the gas-phase ligand exchange MoO2F2 + AlH(CH3)2 → MoH(O)2F + Al(CH3)2F by ωB97X-D3(BJ) => Mo-H bond length in the first product (bond formed by the reaction) 1.70 Å, first-product Mayer bond order for the newly created Mo–H bond 0.93, Mo Hirshfeld charge (first product) 0.97 e, Al-F distance (new bond, second product) 1.67 Å, Mayer's bond order for the new aluminum-fluorine bond in the second-listed product 1.06, charge on the aluminum centre in the second product by Hirshfeld partitioning 0.65 e
amorphous WO<sub>3</sub> surface bearing 4.1 OH groups per square nanometer, a model of the native oxide on W metal, reaction O-H* + Mo(C6H6)2 → O-Mo(C6H6)(C6H6·H)*, A = 1.46 nm² per cell by HSE06-D3(BJ)//r2SCAN+rVV10 (remark: r2SCAN+rVV10 missed its lab check on barriers; a lower path may exist; a spin crossing wasn't calculated; an electron probably moves on adsorption; its electronic state is in doubt; may be too low, as electrons probably enter the slab's coarsely sampled conduction band; one patch of a glass that a learned potential made; the adsorbed molecule is an ion; the path was followed in a higher electronic state) => transition-state energy relative to the adsorbed state 1.07 eV
the reaction RhI2* → RhI* + I* on Rh(111) by RPBE//rev-vdW-DF2 (remark: the saddle has no imaginary mode on a rigid slab) => activation energy (E<sub>a</sub>) relative to the adsorbed reactant state 0.32 eV
InGaZnO<sub>4</sub> in a low-density amorphous state at 4.75 g/cm³, O atom (bonded to 1 In and 2 Ga; 3.95 Å from the defect) at an O vacancy holding two H (charge +2; as one H on metal and a hydroxyl; the missing O was bonded to 2 In and 1 Zn; nearest metals In at 2.0 Å, Zn at 2.5 Å, Zn at 2.8 Å, Zn at 3.7 Å and Ga at 4.0 Å) by r²SCAN (remark: not checked against measurements; a learned potential made the glass; includes a lasting rearrangement of the glass; without the cell's charged background, about 0.2 eV higher per unit of positive charge; with the core hole its sign may differ) => O 1s XPS binding energy shift (initial-state approximation) referenced to the mean of all O sites in the defect-free film 0.09 eV, initial-state ΔBE(O 1s) vs. the same atom without the defect 0.32 eV
c-BN, complex of a vacant B site and H in an interstitial position, energetically preferred configuration in each charge state by r²SCAN (remark: not checked against measurements) => relaxation volume in charge state 0 2.3 Å3, dE_f/dε for biaxial strain in the (001) plane, tension positive, q = 0 -87 meV/%, dE_f/dε for uniaxial stress ∥ [110] (ε > 0 in tension, q = 0, min. over orientations) -57 meV/%, rate of change of the formation energy with uniaxial-stress tensile strain along [110], q = 0, highest value over orientations -30 meV/%
bare (0001) face of ruthenium, full inhibitor layer of pyridine (bound by pyridine → pyridine*), 1.57 nm² supercell, coverage of 2.5 molecules/nm² by transition-state theory on r2SCAN+rVV10 (remark: this method missed its lab check on layers' densities and losses) => decadic logarithm of the molecular desorption rate constant in s⁻¹ at 150 °C -7.2, decadic logarithm of the molecular desorption rate constant in s⁻¹ at 250 °C -2.4, decadic logarithm of the molecular desorption rate constant in s⁻¹ at 350 °C 0.8, decadic logarithm of the molecular desorption rate constant in s⁻¹ at 450 °C 3.1
the aqueous cleavage of the Ti-N bond of Ti(OH)3-NH2 (a cluster model of the oxidised surface of a nitride of Ti) by H2O2 (keeping its O-O bond), 3 further explicit waters, etchant at 1 mol/L, a path on which the metal first binds the new group by ωB97M-V/C-PCM//B3LYP-D4 (remark: this method missed its lab check; includes the metal's uptake of water; the metal may hold too few waters) => free energy of the pre-reaction complex with respect to the isolated reactants at 25 °C -13.2 kJ/mol, Gibbs free energy of the first transition state (Ti-O bond formation) relative to the separated reactants at 25 °C -8.4 kJ/mol, relative free energy ΔG of IM1 at 25 °C (bond still intact, new ligand other than water at the metal centre, separated reactants taken as zero) -20.0 kJ/mol, ΔG of TS2 vs. separated reactants (H transfer, 25 °C) 40.1 kJ/mol, Gibbs energy of the 2nd intermediate with respect to the infinitely separated reactants at 25 °C (bond retained, new group other than water coordinated to the metal) -20.7 kJ/mol, ΔG‡ of TS3 for Ti–O formation with H transfer at 25 °C, measured from the separated reactants -20.3 kJ/mol
bare NiSi(010), in the setting Pnma, whose b is the shortest axis, surface Ni atom (bonded to 5 Si, and to Ta of the adsorbate; 0.2 Å below the adsorbate-free surface's top heavy atom) beside reacted TaCl5 (split into Cl3Ta (on Ni and Si) and 2 × Cl (on Si)), coverage 0.89 per nm² by RPBE ΔSCF on r2SCAN+rVV10 geometries (remark: its lab check passed, but had no case like this; the thin slab distorts; the surface is metastable, as it has a lower form; other products may be lower) => Ni 2p3/2 chemical shift referenced to the substrate's own Ni 2p3/2 line -0.14 eV
amorphous In-Ga-Zn oxide (In:Ga:Zn = 3:1:2), Zn atom (bonded to 4 O; 3.68 Å from the defect) at interstitial H (charge -1; as H on metal; nearest metals Zn at 1.7 Å, Zn at 1.7 Å, In at 3.0 Å, In at 3.2 Å and Ga at 3.3 Å) by LAK on r2SCAN geometries (remark: such values missed their lab check; a learned potential made the glass; the structure isn't a minimum in HSE06; usually not the lowest form at this charge; includes a lasting rearrangement of the glass) => C_Q(⁶⁷Zn) -13.7 MHz
amorphous In-Ga-Zn-O (In:Ga:Zn = 3:1:1), O atom (bonded to 2 In, 1 Ga and 1 Zn; 3.94 Å from the defect) at an O vacancy holding one H (charge +1; as H on metal; the missing O was bonded to 3 In; nearest metals In at 2.1 Å, In at 2.1 Å, In at 2.1 Å, Ga at 3.5 Å and In at 3.8 Å) by LAK on r2SCAN geometries (remark: such values missed their lab check; a learned potential made the glass) => oxygen-17 quadrupolar coupling C_Q -2.53 MHz
hydroxylated α-Al2O3(0001), with 15.3 bridging OH per nm², surface O atom (bonded to H and 2 Al, and to Hf of the adsorbate; 0.1 Å above the adsorbate-free surface's top heavy atom) beside the adsorbed product of the step O-H* + O-HfCl3* → (O)2HfCl2* + HCl (earlier: HfCl4 binds at O-H and loses Cl as HCl), coverage 0.73 per nm² by PBEsol ΔSCF on r2SCAN+rVV10 geometries (remark: its lab check passed, but had no case like this; the product may have lower forms) => O 1s core ionization energy (relative to the vacuum level of the surface with no adsorbate, calibrated using one experimental peak) 536.28 eV, O 1s chemical shift referenced to the substrate's own O 1s line 1.94 eV
NiAs-type RhTe by r2SCAN + Boltzmann transport (remark: this method missed its lab check) => ρ<sub>a</sub>(373 K), phonon-limited 34.3 micro-ohm cm, ρ<sub>ph</sub> along the c axis at 373 K 27.4 micro-ohm cm, directionally averaged electron-phonon resistivity at 373 K 31.6 micro-ohm cm
CH4 adsorbed on a free monolayer of WSe2, coverage 0.66 per nm², intact by ωB97M-V//r2SCAN+rVV10 (remark: not checked against measurements) => adsorption energy (negative if bound) -0.14 eV
gas-phase reaction IrI4 → IrI3 + I by a collision-limit estimate on r2SCAN-D4//PBE0-D3(BJ) (remark: not checked against measurements; a ground state's spin is unsure) => upper limit of log10 k∞ (k∞ in s⁻¹) at 200 °C -2.1, upper limit of log10 k∞ (k∞ in s⁻¹) at 300 °C 1.2, upper limit of log10 k∞ (k∞ in s⁻¹) at 400 °C 3.5
amorphous form of HfOF<sub>2</sub>, reaction Hf(CH3)* + 3 F* → Hf vacancy + HfF3(CH3)(g) at a top Hf atom (originally bonded to 6 F), surface area of 1.39 nm² per cell by ωB97M-V//r2SCAN+rVV10 (remark: not checked against measurements; one site of one small amorphous model) => energy change on desorption of the etch product 2.95 eV
an N vacancy near the interface of SiO2 on GaN(1-100), 6.2 Å into the GaN from interface 2, at a site bonded to 4 Ga by HSE06 (remark: one site in one model; this method missed its lab check) => Fermi level position above the GaN VBM where the stable charge state changes between +3 and +1 0.38 eV, thermodynamic transition level (+3/+1), energy below the conduction band edge of GaN 2.83 eV, Fermi level above the amorphous SiO<sub>2</sub> VBM at which charge states +3 and +1 have equal formation energy 1.65 eV, CTL (+3/+1) depth below the a-SiO<sub>2</sub> CBM 5.82 eV, Fermi level position above the GaN VBM where the stable charge state changes between +1 and 0 3.02 eV, thermodynamic transition level (+1/0), energy below the conduction band edge of GaN 0.19 eV
model SiOCH: methylated a-SiO<sub>2</sub>, 2.8 Si-CH<sub>3</sub> nm⁻², 1.4 OH nm⁻², reaction O-H* + Ru(PhEt)(Et-chd) → O-Ru(PhEt)(Et-chd·H)* (Ru(PhEt)(Et-chd) = (1-ethyl-1,4-cyclohexadiene)(ethylbenzene)ruthenium) at a full inhibitor layer of (dimethylamino)trimethylsilane (bound by SiMe3(NMe2) + H* → SiC3H9* + C2H7N; 0.7 per nm²), 1.45 nm² supercell, gas pressure 10 Pa by transition-state theory on HSE06-D3(BJ)//r2SCAN+rVV10 (remark: not checked against measurements; a spectator ligand has slipped on or left its metal; one patch of a glass that a learned potential made; the slab may have a lower form; with estimated vibrations) => log10 of the reverse rate constant in s⁻¹ at 250 °C 0.5
cubic perovskite BaNbO<sub>3</sub> [Pm-3m] by r²SCAN => a 4.100 Å; vs expt.: a = 4.039 Å (diffraction)
the aqueous reaction H2O + InCl2(AsH2)(H2O) → AsH3 + InCl2(OH)(H2O), undissociated molecules at 1 mol/L in pure water, no explicit solvent by ωB97M-V/C-PCM//B3LYP-D4 (remark: checked against only a few measurements) => ΔG of reaction (25 °C) 50.7 kJ/mol
gaseous HCOOH, name: formic acid by ωB97M-V//ωB97X-D3(BJ) => O 2p character of the orbital vacated on vertical ionization 88 %, H 1s character of the orbital vacated on vertical ionization 9 %, hole-orbital RMS radius (vertical ionisation) 1.2 Å
the gas-phase ligand exchange SiF4 + Si2H6 → SiHF3 + SiH3SiH2F by r2SCAN-D4//ωB97X-D3(BJ) (remark: not checked against measurements) => enthalpy of the singlet transition state relative to the separated reactants at 298 K 162.4 kJ/mol
an isolated pair of neutral F and Nb atoms, lowest electronic state found, relative to the separate atoms by scalar-relativistic PBE0 (remark: not checked against measurements) => potential energy of interaction with the atoms 0.2 Å apart 7071.0 eV, potential energy of interaction with the atoms 0.25 Å apart 4432.5 eV, potential energy of interaction with the atoms 0.3 Å apart 2893.8 eV, potential energy of interaction with the atoms 0.35 Å apart 1965.7 eV, potential energy of interaction with the atoms 0.4 Å apart 1387.0 eV, potential energy of interaction with the atoms 0.45 Å apart 1011.0 eV
NH<sub>3</sub>-aided aqueous reaction of water with the SiO<sub>2</sub> model cluster Si(OH)<sub>3</sub>-OSiH<sub>3</sub> that breaks the Si–O bond, with 3 extra explicit water molecules and 1 M etchant, via an associative route by r2SCAN-D4/SMD//B3LYP-D4 (remark: this method missed its lab check; the change with temperature is unreliable) => common logarithm of the transition-state theory (TST) rate per bond per second in 1 molar etchant at 80 °C 3.2
β-Si3N4(0001) with 6.0 NH2 and 6.0 NH per nm², surface N atom (bonded to 2 H and Si, and to Zr of the adsorbate; donating an H bond to N; level with the adsorbate-free surface's top heavy atom; one of 3 alike) beside the adsorbed product of the step N-H* + ZrCl4 → N-ZrCl3* + HCl, coverage 0.67 per nm² by r2SCAN ΔSCF on r2SCAN+rVV10 geometries (remark: its lab check passed, but had no case like this; the product may have lower forms) => N 1s core ionization energy (relative to the vacuum level of the surface with no adsorbate, calibrated using one experimental peak) 402.17 eV, N 1s chemical shift referenced to the substrate's own N 1s line 1.75 eV, N 1s BE shift from the substrate line (initial-state part only) 1.12 eV, core-hole screening contribution to the N 1s BE shift relative to the substrate signal 0.63 eV